DFT results

3C-gallium phosphide by DFT-PBEsol → hole mass (harmonic mean over directions) 0.207 m_e; vs measured: hole mass 0.5 m_e (zincblende, 300 K)
Ag₃Zn₂ (space group R3̄m) by DFT-r2SCAN (remark: doubtful: it includes the strain energy of another functional's geometry) → energy of formation 0.0 eV/atom
Hf4Sn2SiGeO16 (space group P-4m2), +0.8% uniaxial strain along [110] by DFT-r2SCAN → lattice constant a 6.697 Å, lattice constant c 6.455 Å, density 7.504 g/cm³, mean distance to the nearest neighbour 1.858 Å, shortest distance from Ge to its first shell of neighbours 1.757 Å, longest distance from Ge to its first shell of neighbours 1.757 Å
Pt2Si (space group P-62m), +3.6% uniaxial strain along [0001] by r²SCAN+rVV10 → volume 15 Å³/atom; vs measured: unstrained Pt2Si (I4/mmm): volume 15.49 Å³/atom (diffraction)
MnFe₃Pt₂Pd₂ (space group Pmmm), under uniaxial strain of +2.4% in the [100] direction, other dimensions fixed by DFT-PBEsol → density of states within about 0.2 eV of the Fermi level 1.127 states/eV per atom, spin polarisation near the Fermi level -47.09 %, largest spin moment on one atom 3.268 μB
SnGeSTe (space group R3m), sheared by +1.12% between the [11̄00] and [0001] axes by optB88-vdW (remark: doubtful) → hole mass (harmonic mean over directions) 0.139 m_e
Ag2SnBr6 (space group Fm-3m) by DFT-r2SCAN → volume 30 Å³/atom
Cd₅ZnSSe₅ (space group Cm) by DFT-PBE → volume 28 Å³/atom